Calculated properties

| formula | symmetry | system | functional | remark | result | expt. |
|---|---|---|---|---|---|---|
| Mg6GeO8 | Fm-3m | at 12 GPa | evGW0@r2SCAN | - | computed minimum vertical band gap 8.044 eV | - |
| CuAsS2 | Pnma | on the lattice of CuSbS2 | HISS | - | computed minimum vertical band gap 0.882 eV | - |
| In4BP5 | R3m | - | rMS-RPBEl | doubtful: the gap is so narrow that the bands may be crossed or inverted | computed minimum vertical band gap 0.107 eV | - |
| WSnS2Te2 | C2 | - | GLLB-SC | - | computed minimum vertical band gap 1.951 eV | - |
| BeLi2Cl4 | I-42m | - | HSEsol | - | computed minimum vertical band gap 7.612 eV; shear modulus (VRH average) 7.49 GPa; Hill-averaged Young's modulus 19.80 GPa; single-crystal elastic constant C11 24.36 GPa; single-crystal elastic constant C12 11.65 GPa; single-crystal elastic constant C13 17.66 GPa | - |
| B-Ta2O5 | C2/c | -1.5% biaxial strain in the (001) plane | HISS | - | computed minimum vertical band gap 5.860 eV | unstrained Ta2O5 (Amm2): band gap = 4.0 eV (powder, diffuse reflectance) |
| CaZn3W4O16 | P2 | - | DFT-HSE06 | - | computed minimum vertical band gap 4.701 eV | - |
| InAl5As3P3 | P3m1 | -3% biaxial strain in the (0001) plane | DD-r2SCANH | - | computed minimum vertical band gap 2.166 eV | - |
| Li3Au3H4F2 | Cm | - | vdW-DF2 | - | computed minimum vertical band gap 1.974 eV | - |
| TeS2 | C2 | +3.6% biaxial strain in the (100) plane | DFT (LDA) | - | computed minimum vertical band gap 0.864 eV | - |
| Cu2InGaSe4 | I-42m | on the lattice of Cu2InGaS4 | r2SCAN+D3(BJ)-ATM | - | computed minimum vertical band gap 0.725 eV | - |
| tetragonal scheelite BiVO4 | I4_1/a | +2% biaxial strain in the (001) plane, other dimensions held | evGW@r2SCAN | - | computed minimum vertical band gap 4.226 eV | - |